Benchmark for Na2CrF4 (P21/c)

Curie-Weiss temperature: calculated: r²SCAN+U fit to orders 16 K; r²SCAN+U 16 K | experiment: 0 K
Volume: calculated: r²SCANh 12.56 Å³/atom; GGA-PBE 13.57 Å³/atom; HSE 13.04 Å³/atom; r²SCAN+U+rVV10 12.4 Å³/atom; MACE-MPA-0 (machine-learned potential) 13.8 Å³/atom; r²SCAN+rVV10 12.39 Å³/atom; r²SCAN 12.64 Å³/atom; GGA-PBEsol 12.86 Å³/atom; r²SCAN+U 12.64 Å³/atom | experiment: 12.92 Å³/atom (diffraction)